rock-salt cadmium sulfide [Fm-3m, No. 225] by GW (G₀W₀@PBE) -> theoretical smallest direct gap 2.588 eV [measured: CdS (P63mc): band gap = 2.42 eV (bulk)]
trigonal selenium by HSE06@PBE -> theoretical smallest direct gap 1.711 eV [measured: smallest direct gap = 1.95 eV (at an unstated temperature)]
rock-salt sodium bromide [Fm-3m, No. 225] by GW (G₀W₀@PBE) -> theoretical smallest direct gap 6.852 eV [measured: band gap = 7.4 eV]
InScYN3 [P3m1, No. 156] by B3LYP -> theoretical smallest direct gap 3.634 eV
galena (PbS) [Fm-3m], at 1.5 GPa by GW (G₀W₀@PBE) -> theoretical smallest direct gap 0.586 eV [measured: PbS (rocksalt, Fm-3m) at ambient pressure: smallest direct gap = 0.41 eV (300 K)]
sodium hydride (NaH) [Fm-3m, No. 225], -1% biaxial strain in the (001) plane by DFT (LDA) -> theoretical smallest direct gap 4.449 eV
zinc germanium nitride (ZnGeN2) [R-3m, No. 166], +0.5% biaxial strain in the (10-10) plane by HSE06@PBE -> theoretical smallest direct gap 2.014 eV [measured: unstrained ZnGeN2 (Pna21): band gap = 3.4 eV (direct)]
SnZrCa2O6 [I4/m, No. 87] by optB88-vdW -> theoretical smallest direct gap 4.380 eV